Simulation summary

TaTiN (P4/nmm) was studied in MACE-MPA-0 (machine-learned potential), where its heat of formation equals -0.85 eV/atom.
Within DFT-PBE, tetragonal copper mercury tin sulfide (Cu₂HgSnS₄) (I4̄, tetragonal) is found to have an atomic volume of 22.0 Å^3/atom.
Within DFT-PBEsol, 2H-SiC (P6₃mc, hexagonal) (+2% biaxial strain in (0001), no Poisson relaxation) (remark: without LO-TO splitting) is found to have a top zone-centre optical mode of 803 cm⁻¹. Experimentally, unstrained SiC (3C (zinc blende), F-43m) has a highest zone-centre phonon of 797.5 cm⁻¹ (292 K, FTIR reflectance).
Within DFT-PBE, hexagonal tantalum lead selenide (TaPbSe₂) (P6̄m2, hexagonal) is found to have a density of states within about 0.2 eV of the Fermi energy of 0.422 states/eV per atom and a Fermi-surface average of v_F of 5.152 10⁵ m/s.